First-principles data

With r2SCAN meta-GGA, we obtain for PdP2 (Pnma) a volume of 17.0 Å³ per atom. Calculations on tetragonal Ag₃F₁₀Li₂Ni₂ (I4/mmm) with r²SCAN+U yield a volume of 12.0 Å³ per atom. Calculations on monoclinic BaI₄SiSr₃ (C2/m) with r²SCAN+rVV10 yield a volume of 41.7 Å³ per atom. Calculations on Li2Mn3F12 (Cmm2) with r²SCAN+U yield a volume of 11.5 Å³ per atom. With r²SCAN+rVV10, we obtain for Ag3SbS3 (R3) a volume of 23.6 Å³ per atom. Experimentally, Ag3SbS3 (R3c) has a volume of 21.91 Å³/atom (diffraction). With r2SCAN meta-GGA, we obtain for BaSr2As2 (Pnma) a volume of 34.3 Å³ per atom. Calculations on cubic Bi₂Pd (Pa3̄) with r2SCAN meta-GGA yield a volume of 25.9 Å³ per atom. When Bi2Pd (I4/mmm) is measured, the volume is 24.46 Å³/atom (diffraction). Calculations on LiCu3TiS4 (P-43m) with r2SCAN meta-GGA yield a volume of 18.2 Å³ per atom. Calculations on monoclinic Cl₆NbW (C2) with r²SCAN+U+rVV10 yield a volume of 23.2 Å³ per atom. Calculations on orthorhombic CaFe₄O₆ (Cmcm) with r²SCAN+U yield a volume of 10.6 Å³ per atom. When it is measured, the volume is 10.61 Å³/atom (diffraction). With r²SCAN+D4, we obtain for monoclinic (C₂H₆O)₂(Br₂) (C2) a volume of 10.6 Å³ per atom. With r2SCAN meta-GGA, we obtain for Sc2Mg3Zn7 (P-3m1) a volume of 17.0 Å³ per atom. Calculations on triclinic H₂O₄PRb (P1) with rev-vdW-DF2 yield a volume of 14.2 Å³ per atom. Measurements on H2O4PRb (Fdd2) find a volume of 13.04 Å³/atom (diffraction). Calculations on tetragonal Bi₂Cs₂Pd (P4/mmm) with DFT (PBE) yield a volume of 47.5 Å³ per atom. With r2SCAN meta-GGA, we obtain for TiRe3B2 (Fmm2) a volume of 11.6 Å³ per atom. Calculations on tetragonal Br₆Cs₂CuFe (I4/mmm) with r²SCAN+rVV10 yield a volume of 28.8 Å³ per atom.